DFT results

At the HSE06+D3(BJ) level, orthorhombic IrCrTe in Cmcm shows a formation energy from the elements of 0.08 eV per atom.
At the PBEsol level, Cu2ZnGeS4 in Ama2 shows a cell volume per atom of 18.3 Å³ per atom.
At the MACE-MPA-0 (machine-learned potential) level, MnZn2InN in P4/mmm (remark: without LO-TO splitting) shows a highest Γ-point phonon frequency of 387 cm⁻¹.
According to HSE06, hexagonal ZnHgSSe in P63mc has a lattice parameter a of 4.104 Å, a unit cell dimension c of 13.46 Å, a density of 6.377 g/cm3 and a mean distance to the closest neighbouring atom of 2.434 Å.
At the HSE06 level, orthorhombic SnCdCu2Te4 in Pmm2 (remark: doubtful: it includes the strain energy of another functional's geometry) shows a formation energy from the elements of -0.30 eV per atom.
According to AM05, cubic double perovskite WZnBa2O6 has a cell volume per atom of 13.3 Å³ per atom. As measured, it has a volume of 13.37 Å³/atom (diffraction).
According to r2SCAN, rhombohedral Cu4CaAs2 in R-3m ([11-20], [1-100] shear strain component = +2.4%) has a mean distance to the closest neighbouring atom of 2.507 Å, a minimum first-shell distance around As of 2.426 Å and a longest As bond length in the first coordination shell of 2.457 Å.
According to PET-MAD-S 1.6 (machine-learned potential), hexagonal Ga3PdSr2 in P-6m2 (remark: without LO-TO splitting) has a highest Γ-point phonon frequency of 219 cm⁻¹.